DFT results

CrNi4 (I4/m) was studied in BEEF-vdW, where its formation energy per atom equals 0.01 eV per atom.
intermetallic SrPd2Al3 (P6/mmm) (on the lattice of SrCu2Al3) was studied in SevenNet-l3i5 (machine-learned potential), where its softest optical mode frequency at q = 0 (negative if unstable) equals 86.77 1/cm.
V3Cr5 (P4/mmm) was studied in DFT (PBEsol), where its B_0 equals 249 GPa.
Within PET-OMAD-S (machine-learned potential), Cs2Al2Sb2S (C2/m) is found to have an isotropic shear modulus μ (Hill approximation) of 14.16 GPa, a Hill-averaged Young's modulus of 34.96 GPa, a Poisson's ratio ν_H in the Hill approximation of 0.235, a polycrystalline P-wave velocity of 3.081 km/s, a S-wave velocity of the polycrystalline material of 1.814 km/s and a Debye temperature from elastic constants of 186.9 K.
intermetallic MgScIrCu (F-43m) was studied in revTPSS, where its cell volume per atom equals 15.7 Å^3/atom.
intermetallic Hf2FeCu (Fm-3m) was studied in PET-OMat-S (machine-learned potential), where its B_0 equals 144 GPa.
Within DFT (r2SCAN), SiO2 (P6322) (+2.4% uniaxial strain along [0001], other dimensions held) is found to have a softest optical mode frequency at q = 0 (negative if unstable) of 40.70 1/cm.
the tungsten tantalum silicide W3TaSi8 (P4/mmm) was studied in DFT (PBEsol) (remark: without LO-TO splitting), where its highest Γ-point phonon frequency equals 443 1/cm.
Pt6SiGe3 (C2/m) was studied in DFT (PBEsol), where its D(E) averaged from about 0.2 eV below to about 0.2 eV above E_F equals 0.376 states/eV per atom.
Ir7Ga (Fm-3m) was studied in hybrid DFT (HSE06) (remark: doubtful: it includes the strain energy of another functional's geometry), where its formation energy per atom equals -0.12 eV per atom.
the aluminum indium nitride AlInN2 (P-4m2) (+1% uniaxial strain along [100]) was studied in DFT (PBEsol) (remark: doubtful), where its average high-frequency dielectric constant equals 6.425 and its static refractive index n(0) averaged over directions equals 2.535.
When unstrained V2O5 (P21/m) is measured, the highest zone-centre phonon is 1017 cm⁻¹ (powder, Raman spectroscopy). Within PET-OMAD-S+D3(BJ) (machine-learned potential), beta-V2O5 (P21/m) (+2.4% biaxial strain in the (001) plane) (remark: without LO-TO splitting) is found to have a highest Γ-point phonon frequency of 1072 1/cm.
intermetallic PdNi2Zn3 (P4/mmm) was studied in SevenNet-0 (machine-learned potential), where its cell volume per atom equals 13.0 Å^3/atom.
Within DFT (r2SCAN), intermetallic Ba2NaIn (Fm-3m) is found to have a formation energy per atom of -0.29 eV per atom.
CdGa4Bi4Te (R3m) (-1.5% biaxial strain in the (11-20) plane) was studied in DFT (PBEsol) (remark: without LO-TO splitting), where its highest Γ-point phonon frequency equals 197 1/cm.
Cu2Ni2AsP (P4mm) was studied in PET-OMat-S (machine-learned potential), where its cell volume per atom equals 12.9 Å^3/atom.
Within hybrid DFT (HSE06), LaRu2Si2N (I4/mmm) (-3% uniaxial strain along [110]) is found to have a cell volume per atom of 15.6 Å^3/atom.
intermetallic TaAu (P4/nmm) was studied in DFT (r2SCAN), where its average Fermi velocity equals 5.526 10⁵ m/s.
Within DFT (r2SCAN), ScZrBi (I4/mmm) (remark: without LO-TO splitting) is found to have a highest Γ-point phonon frequency of 222 1/cm.
Within hybrid DFT (HSE06), the zirconium nickel copper silicide ZrNiCuSi2 (I-4m2) is found to have a B_0 of 169 GPa.
Within r2SCAN+rVV10, W2V2CN3 (Cmmm) (on the lattice of Ti2V2CN3) is found to have a D(E) averaged from about 0.2 eV below to about 0.2 eV above E_F of 0.663 states/eV per atom.
infinite-layer CaCuO2 (-2% uniaxial strain along [100]) was studied in DFT (PBEsol), where its softest optical mode frequency at q = 0 (negative if unstable) equals 90.35 1/cm.
Within DFT (r2SCAN), the cesium barium cadmium oxide Cs2BaCd2O4 (C2/m) is found to have a cell volume per atom of 22.6 Å^3/atom.
intermetallic AuCd5 (P-62m) (on the lattice of AuAg5) was studied in HISS, where its computed energy band gap equals 0.00 eV.
InAlPAs (P3m1) (+1.5% shear strain between [1-100] and [0001]) was studied in PBE0, where its computed min. direct gap equals 2.361 eV.
Within DFT (r2SCAN), Ta4N3 (I4/mmm) (+1.6% uniaxial strain along [001]) is found to have a D(E) averaged from about 0.2 eV below to about 0.2 eV above E_F of 0.269 states/eV per atom, an E(ε) − E(0) of 4.991 meV per atom and a uniaxial stress σ (positive in tension) of 8.193 GPa.
In the lab, unstrained PtS (P42/mmc) shows an optical gap of 0.8 eV (300 K, direct). the platinum sulfide PtS (P42/m) (+0.75% biaxial strain in the (001) plane) was studied in LAK, where its computed min. direct gap equals 0.546 eV.
In3Ga3S3Te2Se (P31m) was studied in r2SCAN+D3(BJ), where its maximum phonon frequency at Γ (simulation cell) equals 284.8 1/cm and its alloy formation enthalpy from the P3m1 parent compounds InGaSSe and InGaSTe equals -1.085 meV per atom.
Within DFT (PBEsol), TaSnSi2CGe3 (Cm) (remark: without LO-TO splitting) is found to have a highest Γ-point phonon frequency of 785 1/cm.
Within hybrid DFT (HSE06), MgInAlTe4 (I-4) (+1% uniaxial strain along [100]) is found to have a computed min. direct gap of 2.386 eV.
the scandium yttrium indium oxide Sc6YInO12 (R-3) was studied in HSEsol, where its electron band mass equals 1.10 m₀.
Within DFT (r2SCAN), Sc3AlN4 (Cmmm) (remark: without LO-TO splitting) is found to have a highest Γ-point phonon frequency of 710 1/cm.